AlBN2 (Cm) (+1% biaxial strain in (001), no Poisson relaxation) was studied in HSE06@PBE, where its calculated smallest direct gap equals 4.041 eV.

Within r2SCAN, ordered Hf0.5Zr0.5O2 (Pmmn) (-0.75% biaxial strain parallel to (001)) (remark: doubtful) is found to have a hole mass (harmonic mean over directions) of 1.244 m_e.

CdMg3Se2Te2 (Pm) was studied in PBEsol, where its volume equals 30.0 Å³/atom.

Within PET-MAD-S 1.6 (machine-learned potential), TiZrBa2O6 (P4/mmm) (+1% biaxial strain parallel to (100)) (remark: without LO-TO splitting) is found to have a top optical phonon of 659 cm-1.

Within PBEsol, Al2YLuO6 (Imm2) (constrained to the LaYAl2O6 lattice) is found to have a static permittivity of 59.8.

Ru2Ge (P63/mmc) (at 4.5 GPa) was studied in r2SCAN, where its calculated band gap equals 0.00 eV.

Within WC, Al2NiLi (Fm-3m) is found to have a lowest optical phonon at the zone centre (negative if imaginary) of 216.9 cm⁻¹.

Within PBEsol, GeSiN2O (Cc) is found to have a density of 3.724 g/cm³, a mean distance to the nearest neighbour of 1.709 Å, a lattice constant a of 11.47 Å, a lattice constant b of 9.167 Å, a lattice constant c of 5.636 Å and a β of the conventional cell of 119.4 °.

Within rev-vdW-DF2, SnReSe4 (P2/m) (remark: doubtful: the run may have ended in a false, metastable or unconverged electronic or spin state) is found to have a volume of 23.2 Å³/atom.

Mo6Al7 (R-3m) (+1.6% uniaxial strain along [11-20]) was studied in PBEsol, where its lattice constant c equals 26.22 Å, its density equals 6.602 g/cm³, its mean distance to the nearest neighbour equals 2.532 Å, its shortest distance from Al to its first shell of neighbours equals 2.473 Å, its longest distance from Al to its first shell of neighbours equals 2.991 Å and its mean transverse strain equals -0.353 %.

TaNbCo4 (R-3m) (+4.5% biaxial strain in the (0001) plane) was studied in PBEsol, where its volume equals 12.9 Å³/atom.

Within r2SCAN, AlFeLa2O6 (P4/mmm) is found to have a volume of 11.4 Å³/atom.

Within PBEsol, Co6HfGe6 (P6/mmm) is found to have a volume of 12.8 Å³/atom.

L12 Pt3Ga (Pm-3m) was studied in MACE-MPA-0 (machine-learned potential), where its volume equals 15.3 Å³/atom. In experiments on Pt3Ga (P4/mbm), the volume is 14.76 Å³/atom (diffraction).

Mo2PS2 (R-3m) (under an applied pressure of 4.5 GPa) was studied in PBE+D3(BJ), where its lattice constant a equals 3.090 Å, its lattice constant c equals 27.14 Å, its density equals 6.371 g/cm³, its mean distance to the nearest neighbour equals 2.384 Å, its shortest distance from S to its first shell of neighbours equals 2.344 Å and its longest distance from S to its first shell of neighbours equals 2.344 Å.

MoTi2N3 (P-3m1) was studied in LDA, where its density of states within about 0.2 eV of the Fermi level equals 0.507 states/eV per atom.

Within CHGNet 0.3.0 (machine-learned potential), wolframite-type WNiO4 (uniaxially strained by -2.4% along [100]) is found to have a volume of 11.1 Å³/atom. Experimentally, unstrained WNiO4 (P2/c) has a volume of 10.65 Å³/atom (diffraction).

MnCsI3 (P63/mmc) (+1% biaxial strain parallel to (0001)) was studied in r2SCAN, where its largest spin moment on one atom equals 4.463 μB, its energy relative to the unstrained cell equals 0.808 meV/atom and its mean in-plane stress, positive in tension equals 0.284 GPa. As measured, unstrained MnCsI3 (P63/mmc) has an ordered moment of 3.7 μB (powder, for Mn, neutron diffraction).

Within PBEsol, ordered Ge0.125Si0.875C (R3m) is found to have a mean electron mass of 0.44 m_e.

Al2BiLaO6 (R32) was studied in PBE, where its mean electron mass equals 0.33 m_e.

PbSn3SeS3 (Imma) was studied in PBEsol, where its shear modulus (Hill average) equals 31.72 GPa, its Young's modulus (Hill average) equals 80.82 GPa, its highest zone-centre vibration of the computed cell equals 237.2 cm⁻¹, its energy relative to the P4/mmm order equals -5.354 meV/atom, its Poisson's ratio (Hill average) equals 0.274 and its longitudinal speed of sound in a polycrystal equals 4.064 km/s.

Within HSE06@PBE, Ge2O3H2 (R-3) (+2.25% [11-20]/[1-100] shear strain) is found to have a calculated smallest direct gap of 6.373 eV.

Within LAK, Mo2NbVO10 (P4mm) (remark: doubtful: it includes the strain energy of another functional's geometry) is found to have an energy of formation of -2.45 eV/atom.

CdIn2S4 (Fd-3m) was studied in HSE06, where its calculated band gap equals 2.40 eV. When CdIn2S4 (Fd-3m) is measured, the band gap is 2.3 eV (thiospinel, powder, UV-vis/NIR diffuse reflectance).

CdSnGe2O7 (C2) was studied in HSE06@PBE, where its calculated smallest direct gap equals 3.843 eV.

GeSn2S3Se3 (Cm) was studied in rev-vdW-DF2, where its energy of formation equals -0.33 eV/atom.

Within r2SCAN+rVV10, Hf2CN (P4/mmm) is found to have a density of states within about 0.4 eV of the Fermi level of 0.208 states/eV per atom.

PbSiO4 (I-4m2) (constrained to the GeSiO4 lattice) was studied in PBEsol (remark: without LO-TO splitting), where its top optical phonon equals 1087 cm-1.

Within PBEsol, SnNiCuPd (F-43m) is found to have a density of 10.18 g/cm³, a mean distance to the nearest neighbour of 2.640 Å, a lattice constant a of 6.098 Å and a mean distance from the Pd site to its 8 nearest neighbours of 2.640 Å.

ordered Ge0.5Si0.5O2 (P21212) was studied in PET-OMAD-S (machine-learned potential), where its volume equals 8.5 Å³/atom.

Within PET-MAD-S 1.6 (machine-learned potential), ordered PbSe0.5Te0.5 (R-3m) (-1% biaxial strain parallel to (0001)) (remark: without LO-TO splitting) is found to have a top optical phonon of 120 cm-1.

Within PBEsol, In2Ga2As3Bi (P3m1) is found to have a volume of 27.6 Å³/atom.